Calculated properties

crystal & space group & system & experiment & theory & remark & result \\
\hline
PtSbSe & No. 198 & - & - & r²SCAN & - & formation energy from the elements -0.48 eV per atom \\
Hf2CAs & P63/mmc & -2% biaxial strain in the (0001) plane & - & r²SCAN & - & volume per atom 15.4 Å³/atom \\
Zr3In & No. 194 & - & - & r²SCAN & - & optical reflectance for 589 nm light 53.26 %; refractive index at 589 nm 3.206; Im(ñ) at 589 nm 3.122; refractive index at 193 nm 1.899; Im(ñ) at 193 nm 2.204 \\
LiCuPb2Cl6 & No. 146 & - & - & DD-r2SCANH & - & computed direct gap E_g,dir 4.662 eV; median of the optical transition energies 8.896 eV \\
CrSnS2 & R-3m & spins parallel & - & PBEsol & - & volume per atom 20.2 Å³/atom \\
MoPt5Cu4 & No. 123 & under biaxial strain of +2% in the (001) plane & - & r²SCAN & - & unit-cell edge length a 2.820 Å; cell parameter along the c axis 17.52 Å; density ρ 15.79 g/cm3; average nearest-neighbor distance ⟨d_NN⟩ 2.641 Å; shortest bond length from Mo to its first coordination sphere 2.737 Å; first-shell Mo bond distance (max.) 2.820 Å \\
Mg2HfO4 & No. 12 & - & - & HSE06 & doubtful: it includes the strain energy of another functional's geometry & formation energy from the elements -3.17 eV per atom \\
Ag & Im-3m & at 10 GPa & - & r2SCAN-L & - & density of states N(E) averaged over approximately E_F ± 0.2 eV 0.272 states/eV per atom; average band velocity magnitude at E_F 14.06 10⁵ m/s \\
CaAu4Sb2 & No. 166 & - & - & BEEF-vdW & doubtful: it includes the strain energy of another functional's geometry & formation energy from the elements -0.27 eV per atom \\
NiCo2Ge2 & No. 51 & - & - & PBEsol & - & volume per atom 12.1 Å³/atom \\
TiV2CrC4 & No. 160 & - & - & SevenNet-l3i5 (machine-learned potential) & - & formation energy from the elements -0.46 eV per atom \\
Al5NPAs3 & R3m & - & - & HSE06 & - & unit-cell edge length a 3.814 Å; cell parameter along the c axis 46.86 Å; density ρ 3.416 g/cm3; average nearest-neighbor distance ⟨d_NN⟩ 2.264 Å; shortest bond length from As to its first coordination sphere 2.387 Å; first-shell As bond distance (max.) 2.443 Å \\
Ca2YSe3 & No. 164 & lattice parameters set to Ca2YS3 values & - & MACE-MPA-0 (machine-learned potential) & - & arithmetic mean of the Voigt and Reuss shear moduli 47.59 GPa; Hill-averaged Young's modulus 121.9 GPa; C11 154.4 GPa; C12 51.58 GPa; C13 73.31 GPa; C33 128.6 GPa \\
Fe4CoNi15 & No. 123 & uniaxial strain ε = -1% along [110] & - & PBEsol & - & mean transverse normal strain 0.281 % \\
C14H16Cu2N8S4 & No. 2 & at p = 2 GPa & - & MN15 & - & net magnetic moment μ 0.05 μ_B/atom \\
Sr2ZrO2Se2 & I4/mmm & - & - & r²SCAN & - & formation energy from the elements -2.85 eV per atom \\
CuGa2PSe2 & No. 119 & - & - & HSE06 & - & computed E_g 1.33 eV \\
CeGd2In3 & No. 123 & - & - & PET-OMat-S (machine-learned potential) & - & frequency of the lowest Γ-point optical mode (negative values denote imaginary frequencies) 54.34 1/cm \\
RuMn & No. 123 & - & - & PBEsol & - & unit-cell edge length a 2.608 Å; cell parameter along the c axis 3.592 Å; density ρ 10.60 g/cm3; average nearest-neighbor distance ⟨d_NN⟩ 2.574 Å \\
Co6NiTa2Sn2 & No. 156 & - & - & PBEsol & - & density of states N(E) averaged over approximately E_F ± 0.4 eV 1.105 states/eV per atom \\
SrLa2S2F4 & No. 139 & - & - & AM05 & doubtful: it includes the strain energy of another functional's geometry & formation energy from the elements -3.32 eV per atom \\
CdAl4SbAs3Se & No. 6 & - & - & PBEsol & - & harmonic mean of the directional hole effective masses 0.267 m_0 \\
V3MoC4 & No. 123 & - & - & r²SCAN & - & density of states N(E) averaged over approximately E_F ± 0.2 eV 0.531 states/eV per atom; arithmetic mean of the Voigt and Reuss shear moduli 215.7 GPa; Hill-averaged Young's modulus 530.1 GPa; C11 603.1 GPa; C12 222.1 GPa; C13 150.5 GPa \\
Hg3Zn3SSe5 & No. 156 & under biaxial strain of +3.6% in the (0001) plane & - & PBEsol & - & computed E_g 0.00 eV \\
Y2ZrIr3 & No. 123 & - & - & PBEsol & - & density of states N(E) averaged over approximately E_F ± 0.2 eV 0.491 states/eV per atom \\
C4H7BrINTe2 & Cc & - & - & HSE06 & - & formation energy from the elements -0.06 eV per atom \\
YB12 & No. 225 & - & volume 8.11 Å³/atom (diffraction) & r2SCAN-L & - & volume per atom 8.1 Å³/atom \\
YRuIn5 & P4/mmm & - & - & PBEsol & - & optical reflectance for 589 nm light 54.19 %; refractive index at 589 nm 3.546; Im(ñ) at 589 nm 3.208; refractive index at 193 nm 0.901; Im(ñ) at 193 nm 2.405 \\
Ni5Au & No. 123 & - & - & PBEsol & - & bulk modulus B 214 GPa \\
Bi2YS4Cl & No. 12 & at p = 1.5 GPa & - & PBEsol & - & volume per atom 22.9 Å³/atom \\
Pd6TlSb & No. 123 & - & - & PET-OMAD-S (machine-learned potential) & - & arithmetic mean of the Voigt and Reuss shear moduli 53.33 GPa; Hill-averaged Young's modulus 144.1 GPa; C11 238.5 GPa; C12 111.8 GPa; C13 134.0 GPa; C33 217.3 GPa \\
Zn2Ge2PAs3 & No. 1 & uniaxial strain ε = +2% along [100] & - & CHGNet 0.3.0 (machine-learned potential) & - & E_strained − E_unstrained 0.745 meV per atom; uniaxial stress (+ tensile, − compressive) 0.487 GPa \\